Simulation summary

Formula	Symmetry	Case	Method	Result	measured
anosovite-type tantalum(V) nitride	-	-	HISS+SOC	calculated min. direct gap 3.063 eV	-
ScTaN2O	Fmm2	-	hybrid DFT (HSE06)	calculated min. direct gap 2.804 eV	-
ZnCd2BeSe4	R3m	-	hybrid DFT (HSE06)	calculated min. direct gap 1.860 eV	-
CuYS2	P2/m	-	hybrid DFT (HSE06)	calculated min. direct gap 2.494 eV	-
Ga4CN2O	I-42m	-	hybrid DFT (HSE06)	calculated min. direct gap 2.854 eV	-
In5P2As3	R3m	-	HLE16	calculated min. direct gap 0.401 eV	In5P2As3 (alloy, F-43m): band gap 0.79 eV (film, 77 K, photoluminescence)
KNbS3	R-3	-	hybrid DFT (HSE06)	calculated min. direct gap 2.126 eV	-
AgSnGaF6	P3	-	GLLB-SC	calculated min. direct gap 5.625 eV	-
rutile germanium dioxide	-	+2% biaxial strain parallel to (110), zero out-of-plane strain	PBEsol+SOC	calculated min. direct gap 1.079 eV	unstrained GeO2 (rutile, P42/mnm): band gap 4.68 eV (10 K, optical absorption)
Al2BAs2Sb	Imm2	-	revTPSS	calculated min. direct gap 1.395 eV	-
MgIn2SnO6	R3	+1% uniaxial strain along [1-100], other dimensions held	SCAN0	calculated min. direct gap 4.492 eV	-
AuAgI2	P6_3/mmc	cell parameters taken from KAuI2	hybrid DFT (HSE06)	calculated min. direct gap 2.503 eV	-
indium phosphide	P4_2/mnm	-	DFT-PBEsol	calculated min. direct gap 0.708 eV	InP (F-43m): band gap 1.35 eV (300 K)
SnPb3S4	R-3m	under biaxial strain of -1.2% in the (0001) plane	hybrid DFT (HSE06)	calculated min. direct gap 0.458 eV; strain energy 2.069 meV per atom; average in-plane stress (tensile positive) -1.070 GPa	-
InGa3P3Sb	Amm2	-	B1WC	calculated min. direct gap 1.083 eV	-
Ga3AlS2Se4	Cm	-	hybrid DFT (HSE06)	calculated min. direct gap 2.806 eV	-
Hf2ZrCaO7	C2	under biaxial strain of +2% in the (001) plane	DFT (r2SCAN)	calculated min. direct gap 5.131 eV	-
ZrGa2ZnN4	I-4	-	hybrid DFT (HSE06)	calculated min. direct gap 4.023 eV	-
CuLaO2	P6_3/mmc	+1% biaxial strain parallel to (0001), zero out-of-plane strain	hybrid DFT (HSE06)	calculated min. direct gap 3.949 eV	-
TiZrGe2O8	Immm	under 5 GPa pressure	SG4	calculated min. direct gap 1.474 eV	-
AlSCl	P3m1	-	revPBE0	calculated min. direct gap 6.006 eV	-
Sb2S2Se	R-3m	under 2 GPa pressure	r2SCAN+D3(BJ)	calculated min. direct gap 0.441 eV	Sb2S2Se (alloy, Pnma): band gap 1.42 eV (film, optical transmission)
AlNaTe2	C2	-	hybrid DFT (HSE06)	calculated min. direct gap 3.281 eV	-
ZrGe5N8	R-3m	-	DD-RSH-CAM	calculated min. direct gap 2.364 eV	-